Computed values

DFT-PBEsol gives wurtzite GaN [P63mc, #186] a static k value of 10.5. As measured, it has a static permittivity of 9 (wurtzite).

DFT-PBE gives elpasolite K2NaAlF6 (-0.75% (111) biaxial strain) a static k value of 7.1.

DFT-PBE gives chalcopyrite LiInS2 [I-42d, #122] a static k value of 8.2.

DFT-PBEsol gives cubic CdTe (remark: doubtful) a static k value of 12.4. Experiment gives CdTe (F-43m) a static permittivity of 10.6 (300 K).

DFT-PBEsol gives hexagonal TlScS2 [P63/mmc, #194] (-1% (0001) biaxial strain) a static k value of 27.9.

r2SCAN+D3(BJ)-ATM gives antifluorite Rb2Se (+0.8% (110) biaxial strain) a static k value of 5.6.

DFT-PBE predicts that orthorhombic SnSiO4 [Cmmm, #65] (+0.75% (001) biaxial strain) has a static k value of 14.1.

DFT-PBE predicts that zinc-blende AlAs [F-43m] (+4.5% uniaxial strain along [001], other dimensions held) has a static k value of 12.3. In the lab, unstrained AlAs (F-43m) shows a static permittivity of 10.06 (300 K).

DFT-PBE predicts that rhombohedral GaAl4PAs4 [R3m, #160] (-2% (0001) biaxial strain) has a static k value of 11.7.

DFT-PBEsol predicts that pretulite (ScPO4) has a static k value of 11.4.

PBEsol+D3(BJ) gives 2H delafossite CuAlO2 (-1.2% (0001) biaxial strain) a static k value of 9.7. As measured, unstrained CuAlO2 (R-3m) has a static permittivity of 5.5 (single crystal, along c, polarized infrared reflectance).

DFT-PBE gives wurtzite AlP [P63mc] a static k value of 10.5. In experiments on AlP (F-43m), the static permittivity is 9.83.

DFT (LDA) gives cubic perovskite CsCdF3 [Pm-3m] a static k value of 9.5.

PBE+D3(BJ) gives hexagonal W3MoS8 [P-6m2, #187] a static k value of 12.0.

DFT-PBEsol gives cubic Cs2HgTe [Fm-3m, #225] a static k value of 14.4.

DFT-PBEsol gives Li2HCl [R-3m] (+1% uniaxial strain along [1-100]) a static k value of 17.2.

DFT-PBEsol predicts that Y2Ti2O5S2 [I4/mmm] (remark: doubtful) has a static k value of 33.8.

DFT-PBEsol predicts that rhombohedral MgTiO3 [R-3, #148] (constrained to the MgSnO3 lattice) has a static k value of 27.0. Measurements on unstrained MgTiO3 (R-3) find a static permittivity of 16 (ceramic, at 1 MHz).

DFT-PBEsol gives ScAl2N3 [P3m1] (+2% biaxial strain in the (0001) plane, other dimensions held) a static k value of 10.9.

DFT-PBEsol predicts that orthorhombic InGa2P3 [Imm2, #44] (P = 4 GPa) has a static k value of 12.7.

DFT-PBE gives B3 CaS a static k value of 6.3. Experimentally, CaS (Fm-3m) has a static permittivity of 9.3.

DFT-PBE predicts that cubic Ge5SiN8 [F-43m, #216] has a static k value of 16.4.

PBE+D3(BJ) gives rhombohedral Mg2AsI [R3m, #160] (remark: doubtful) a static k value of 9.9.

PBE+D3(BJ) predicts that AlCl3 [C2/m] (+0.5% uniaxial strain along [010]) has a static k value of 5.7.

DFT-PBEsol gives Zn2SSe [R3m] a static k value of 9.7.

DFT-PBEsol gives Sc2O3 [R-3c] (-2% uniaxial strain along [0001]) a static k value of 19.9. In the lab, unstrained Sc2O3 (Ia-3) shows a static permittivity of 14.

PBE+D3(BJ) gives rhombohedral Sb2SSeTe [R3m, #160] (ε_biax = +1.5% in the (0001) plane, all other strains zero) (remark: doubtful) a static k value of 153.1.

DFT-PBEsol gives A-La2O3 (ε_biax = +3% in the (0001) plane, all other strains zero) a static k value of 39.8. Measurements on unstrained La2O3 (P-3m1) find a static permittivity of 30 (approximate value).

DFT-PBEsol gives tetragonal MgZnO2 [I-42d, #122] (ε_biax = +1% in the (100) plane, all other strains zero) a static k value of 7.7.

DFT-PBEsol predicts that rhombohedral NaLiNb2O6 [R3, #146] (P = 6 GPa) has a static k value of 39.9.

DFT (r2SCAN) predicts that rhombohedral NaTaO3 [R3c, #161] has a static k value of 90.6. Experiment gives NaTaO3 (Pnma) a static permittivity of 113.8 (polycrystal, microwave measurement at 3.52 GHz).

DFT-PBEsol predicts that tetragonal KAlTe2 [I4/mcm, #140] (ε_biax = +2% in the (001) plane, all other strains zero) has a static k value of 10.1.